Simulation summary

- chalcopyrite CuAlSe$_{2}$, +1% uniaxial strain parallel to [001]: SCAN atomic volume 21.5 Å3/atom [lab value: unstrained CuAlSe2 (I-42d): volume 21.54 Å³/atom (diffraction)]
- cubic CaSnO$_{3}$: hybrid DFT (HSE06) atomic volume 12.9 Å3/atom [lab value: volume 10.97 Å³/atom (diffraction)]
- NbCr$_{2}$Se$_{5}$S [No. 8]: rev-vdW-DF2 atomic volume 20.1 Å3/atom
- In$_{3}$Se$_{4}$ [No. 166], under 2 GPa pressure: rVV10 atomic volume 25.3 Å3/atom
- Sm4SbSe3 [I4/mmm]: PET-OMat-S (machine-learned potential) atomic volume 27.3 Å3/atom
- Zn$_{2}$Pb$_{3}$S$_{3}$Se$_{2}$ [No. 44]: DFT (PBEsol) atomic volume 22.9 Å3/atom
- LuPdAl [No. 62], +3% uniaxial strain parallel to [001]: HISS atomic volume 19.2 Å3/atom
- Mo$_{6}$Al$_{2}$C [No. 139]: DFT (PBEsol) atomic volume 14.4 Å3/atom
- Ag$_{9}$Al$_{5}$In [No. 146]: r²SCAN+rVV10 atomic volume 18.3 Å3/atom
- ordered Ta$_{0.5}$Nb$_{0.5}$CoSi$_{2}$ [No. 115]: DFT (PBEsol) atomic volume 13.1 Å3/atom
- ZrVMoGa$_{4}$ [No. 119]: LDA+SOC atomic volume 15.0 Å3/atom
- Ti5Co4Al [P4/mmm]: DFT (r2SCAN) (remark: doubtful: it relaxed to a cell whose proportions differ from the given one's by over 8%) atomic volume 13.9 Å3/atom
- Ba$_{4}$Bi$_{2}$S [No. 139], under 4.5 GPa pressure: hybrid DFT (HSE06) atomic volume 39.6 Å3/atom
- AuIn$_{2}$ [No. 62]: DFT (PBEsol) atomic volume 22.0 Å3/atom [lab value: AuIn2 (Fm-3m): volume 22.91 Å³/atom (diffraction)]
- Ba2OPo [P4/nmm]: DFT (r2SCAN) atomic volume 33.3 Å3/atom
- Eu$_{2}$YAl$_{6}$Ge$_{6}$ [No. 162]: PET-OMat-S (machine-learned potential) atomic volume 21.9 Å3/atom
- ReNiSn [P-42m]: DFT (r2SCAN) atomic volume 16.6 Å3/atom
- W$_{4}$IrRh$_{3}$ [No. 42]: SG4 atomic volume 14.5 Å3/atom
- ScNb$_{4}$ [No. 12]: DFT (r2SCAN) atomic volume 18.8 Å3/atom
- Hg$_{2}$Pt$_{2}$Ga [No. 127]: DFT (PBEsol) atomic volume 18.1 Å3/atom
- Se$_{2}$S [No. 4], under 2 GPa pressure: r²SCAN+D3(BJ) atomic volume 24.1 Å3/atom
- C$_{2}$H$_{6}$Zn [No. 14], under 4 GPa pressure: PET-MAD-S 1.6+D3(BJ) (machine-learned potential) atomic volume 7.6 Å3/atom
- CsIrS2 [P63/mmc]: BEEF-vdW atomic volume 23.1 Å3/atom
- ordered Mg$_{0.5}$Zn$_{0.5}$S$_{0.5}$Se$_{0.5}$ [No. 160], -2% (10$\bar{1}$0) biaxial strain: CHGNet 0.3.0+D3(BJ) (machine-learned potential) atomic volume 22.3 Å3/atom
- BaLaS$_{2}$F [No. 129]: PET-MAD-S 1.6 (machine-learned potential) atomic volume 26.0 Å3/atom
- V$_{5}$Mo$_{2}$ [No. 139]: PET-OMat-S (machine-learned potential) atomic volume 14.1 Å3/atom
- HfAgSi$_{2}$ [No. 129]: HSE03+SOC atomic volume 16.7 Å3/atom
- Sc$_{2}$FeCo$_{3}$ [No. 166], -0.8% (0001) biaxial strain: DFT-LDA (remark: doubtful) atomic volume 12.4 Å3/atom
- InGeP [P3m1], -0.75% biaxial strain in the (0001) plane: hybrid DFT (HSE06) atomic volume 24.5 Å3/atom
- Na5InF8 [I-4]: DFT (PBEsol) atomic volume 11.7 Å3/atom
- SiH$_{3}$Cl [No. 36]: HSE06+D3 atomic volume 16.9 Å3/atom
- C$_{27}$H$_{22}$N$_{2}$O [No. 2], under 3 GPa pressure: r²SCAN+D3(BJ) (remark: doubtful: the cell isn't fully relaxed) atomic volume 7.7 Å3/atom [lab value: C27H22N2O (P-1) at ambient pressure: volume 9.21 Å³/atom (110 K, diffraction)]